Computed values

CoPSrZn (P4/nmm) | r²SCAN+rVV10 | states at the Fermi level per eV per atom of its element (Sr 4d): 0.44 | states at the Fermi level per eV per atom of its element (Co 3d): 0.57 | states at the Fermi level per eV per atom of its element (Zn 3d): 0.006 | states at the Fermi level per eV per atom of its element (P 3p): 0.27
Fe6Ga6Gd (Immm) | r²SCAN | net magnetic moment: 0.5 μB per atom [lab value: Gd0.076923Fe0.461538Ga0.461538 (alloy, Immm): saturation moment per atom 0.34 μB (5 K, SQUID)]
Cl3InSn (R3c) | r²SCAN+rVV10 shifted to the HSE06 gap | onset of direct absorption at 1 per μm: 3.83 eV | theoretical onset above band gap: 0.13 eV | onset of direct absorption at 10 per μm: 3.92 eV | direct absorption at 589 nm: 0.00 per μm | efficiency of an ideal solar cell 0.5 μm thick by direct absorption: 0.2 %
C12H10N2S6 (P-1) | r²SCAN+rVV10 | hole mass (at 2° from a): 3.1 m_e | hole mass (at 12° from the normal to the ac plane): 5.0 m_e | hole mass (at 2° from the normal to the ab plane): 21 m_e